KPb2Cl5 (P21/c): theory against experiment

Volume: calculated: vdW-DF2 29.84 Å³/atom; LAK 28.47 Å³/atom; r2SCAN+rVV10 26.89 Å³/atom; B3LYP 33.36 Å³/atom; revPBE 36.29 Å³/atom; BLYP 35.23 Å³/atom; BEEF-vdW 30.34 Å³/atom; RPBE 36.85 Å³/atom; DFT (LDA) 25.2 Å³/atom; rVV10 27.62 Å³/atom; DFT (r2SCAN) 27.81 Å³/atom | measured: 27.44 Å³/atom (diffraction)
Band gap: calculated: BEEF-vdW 3.75 eV; DFT (r2SCAN) 4.09 eV; DFT (LDA) 3.44 eV; LAK, on the r2SCAN+rVV10 structure 4.31 eV; B3LYP, on the r2SCAN+rVV10 structure 5.00 eV; an optimally tuned hybrid with spin-orbit coupling 5.10 eV; vdW-DF2 3.52 eV; LAK 4.26 eV; BLYP 3.46 eV; RPBE 3.63 eV; hybrid DFT (HSE06) 4.59 eV; B3LYP 4.79 eV; rVV10 3.49 eV; revPBE 3.61 eV | measured: 4.79 eV (monoclinic)
Shear modulus: calculated: RPBE 4.19 GPa; vdW-DF2 10.6 GPa; rVV10 12.2 GPa; BEEF-vdW 8.97 GPa; BLYP 4.84 GPa; revPBE 4.21 GPa; DFT (LDA) 13.6 GPa; LAK 11.9 GPa; DFT (r2SCAN) 12 GPa; r2SCAN+rVV10 13.5 GPa | measured: 11.1 GPa (G55, approximate)
Young's modulus: calculated: DFT (LDA) 35.8 GPa; revPBE 10.6 GPa; rVV10 32.1 GPa; r2SCAN+rVV10 35.1 GPa; BEEF-vdW 22 GPa; RPBE 10.7 GPa; vdW-DF2 27.5 GPa; BLYP 12.2 GPa; DFT (r2SCAN) 31 GPa; LAK 31 GPa | measured: 27 GPa (E3, approximate); 29.9 GPa (E1, approximate); 24.9 GPa (E2, approximate)
Density: calculated: DFT (r2SCAN) 4.71 g/cm³; r2SCAN+rVV10 4.87 g/cm³ | measured: 4.63 g/cm³ (monoclinic); 4.629 g/cm³ (monoclinic)